Computed values

At the r²SCAN+U+rVV10 level, CaFeCl6 (C2/c) shows a calculated band gap of 0.7 eV. According to GW (G₀W₀@r²SCAN), sulvanite Cu3VS4 has a calculated band gap of 2.0 eV. In the lab, it shows a band gap of 1.3 eV (infrared absorption edge). At the HSE06 level, Cs2US2Cl2 (I4/mmm, #139) shows a calculated band gap of 2.5 eV. According to HSE06, Cs4Ce3AgS8 (R-3m, #166) has a calculated band gap of 1.2 eV. According to GW (G₀W₀@r²SCAN), Cu6SnWSe8 (F-43m, #216) has a calculated band gap of 1.0 eV. According to GW (G₀W₀@r²SCAN), chalcopyrite CGSe has a calculated band gap of 1.3 eV. Measurements on it find a band gap of 1.68 eV (chalcopyrite, 300 K). At the HSE06 level, Sc6AtO12 (R-3, #148) shows a calculated band gap of 1.3 eV. At the GW (G₀W₀@HSE06) level, stannite-type Cu2CdGeTe4 shows a calculated band gap of 0.9 eV. At the GW (G₀W₀@r²SCAN) level, Cu2ZnGeSe2S2 (Fmm2) shows a calculated band gap of 1.1 eV. When Cu2ZnGeSe2S2 (alloy, I-4) is measured, the band gap is 1.69 eV (film, external quantum efficiency edge). At the HSE06 level, LiMnTeO6 (P312, #149) shows a calculated band gap of 0.2 eV. At the GW (G₀W₀@HSE06) level, stannite copper cadmium germanium selenide shows a calculated band gap of 1.1 eV. In experiments on Cu2CdGeSe4 (I-42m), the optical gap is 1.2 eV (taken as a direct gap, at 300 K, from a Tauc plot of absorption, on a single crystal). According to GW (G₀W₀@r²SCAN), Lu2O2(O2) (C2/m, #12) has a calculated band gap of 6.6 eV. According to HSE06, Ba2YPdO6 (Fm-3m, #225) has a calculated band gap of 0.3 eV. According to GW (G₀W₀@r²SCAN), copper vanadium selenide (P-43m, #215) has a calculated band gap of 1.6 eV. According to GW (G₀W₀@r²SCAN), LiInRh4O8 (F-43m, #216) has a calculated band gap of 1.9 eV. At the HSE06 level, BaNiNpS3 (Cmcm, #63) shows a calculated band gap of 0.3 eV.